Formula & Space group & System & Theory & Remark & Result & observed \\
\hline
ScPb2TaO6 & Amm2 & -0.5% uniaxial strain along [001] & MACE-MPA-0 (machine-learned potential) & without LO-TO splitting & maximum zone-center phonon frequency (no LO-TO splitting) 708 cm⁻¹ & unstrained ScPb2TaO6 (Fm-3m): highest zone-centre phonon 830 cm⁻¹ (Raman scattering) \\
Ti2CN & Pmm2 & +1.6% uniaxial strain along [010] & DFT-r2SCAN & - & d_max from C to its first coordination shell 2.195 angstrom; mean transverse strain ε_trans -0.293 % & - \\